Computed values

When Hf3Ni2Si3 [Cmcm] is calculated with optB88-vdW, the mean density of states in a window of roughly ±0.4 eV centred on E_F is 0.473 states/eV per atom. When FeO [I-4m2] (pressurized to 6 GPa) is calculated with WC, the mean density of states in a window of roughly ±0.4 eV centred on E_F is 0.903 states/eV per atom and the highest spin magnetic moment among all atomic sites is 1.827 μB. Measurements on FeO (Fm-3m) find an ordered moment of 4.03 μB (for Fe, for the composition Fe₀.₉₉O, at 8 K, by neutron diffraction, on a powder). We ran PBE+D3(BJ) on Ti2Mo2S3Se5 [P3m1] and found that its mean density of states in a window of roughly ±0.4 eV centred on E_F is 0.261 states/eV per atom. When Mo6C5 [C2/m] is calculated with DFT (PBEsol), the mean density of states in a window of roughly ±0.4 eV centred on E_F is 0.499 states/eV per atom. When W3NbSe8 [Imm2] (-1% equibiaxial strain in (010)) is calculated with DFT (LDA) (remark: doubtful), the mean density of states in a window of roughly ±0.4 eV centred on E_F is 0.272 states/eV per atom. When La4Ni3O10 [I4/mmm] (+1.5% uniaxial strain along [001]) is calculated with revPBE, the mean density of states in a window of roughly ±0.4 eV centred on E_F is 0.239 states/eV per atom. When spinel Cr2NiO4 [Fd-3m] (ε = -2.25% along [001], all other strain components zero) is calculated with DFT (PBEsol), the mean density of states in a window of roughly ±0.4 eV centred on E_F is 0.507 states/eV per atom, the spin polarization near the Fermi level is 95.97 %, the highest spin magnetic moment among all atomic sites is 2.218 μB, the strain energy per atom is 3.980 meV/atom and the uniaxial stress (+ tensile, − compressive) is -5.423 GPa. In experiments on unstrained Cr2NiO4 (Fddd), the ordered moment is 1.83 μB (for Ni, 2 K, neutron powder diffraction). When WMo2SnSe8 [P-6m2] is calculated with vdW-DF-cx, the mean density of states in a window of roughly ±0.4 eV centred on E_F is 0.197 states/eV per atom. We ran DFT (r2SCAN) on NiHfSi2 [Pmm2] and found that its mean density of states in a window of roughly ±0.4 eV centred on E_F is 0.367 states/eV per atom. When Hf3TaSe7Te [P3m1] (+3% uniaxial strain along [0001], other dimensions held) is calculated with rVV10, the mean density of states in a window of roughly ±0.4 eV centred on E_F is 0.286 states/eV per atom, the strain energy per atom is 2.811 meV/atom and the uniaxial stress (+ tensile, − compressive) is 1.075 GPa. We ran AM05 on C14 Os2Y [P6_3/mmc] and found that its mean density of states in a window of roughly ±0.4 eV centred on E_F is 0.934 states/eV per atom. When TaNb3W4Mo4 [Cm] is calculated with PBE+rVV10L (remark: doubtful: the k-mesh, or the interpolation on it, may be too coarse), the mean density of states in a window of roughly ±0.4 eV centred on E_F is 0.564 states/eV per atom. We ran DFT (PBEsol) on ordered PtS0.75Se0.75Te0.5 [Pm] (ε_[010] = -1.6%, uniaxial) and found that its mean density of states in a window of roughly ±0.4 eV centred on E_F is 0.243 states/eV per atom, its strain energy per atom is 2.008 meV/atom and its uniaxial stress (+ tensile, − compressive) is -1.923 GPa. When In5Ag4Au3 [Cm] (-1.5% equibiaxial strain in (010)) is calculated with optB88-vdW, the mean density of states in a window of roughly ±0.4 eV centred on E_F is 0.310 states/eV per atom and the half-trace of the in-plane stress tensor (compression negative) is -1.722 GPa. We ran GFN1-xTB (tight binding) on ordered Hf0.25Zr0.25Ti0.5Se2 [Pmm2] (+2% equibiaxial strain in (001)) (remark: doubtful: the average over energy may be far from the value at the Fermi level itself, and can even change the other way) and found that its mean density of states in a window of roughly ±0.4 eV centred on E_F is 0.961 states/eV per atom. We ran r²SCAN+rVV10 on Ni8FeMn7 [Fmmm] and found that its mean density of states in a window of roughly ±0.4 eV centred on E_F is 0.505 states/eV per atom, its spin polarization near the Fermi level is -40.85 % and its highest spin magnetic moment among all atomic sites is 3.760 μB.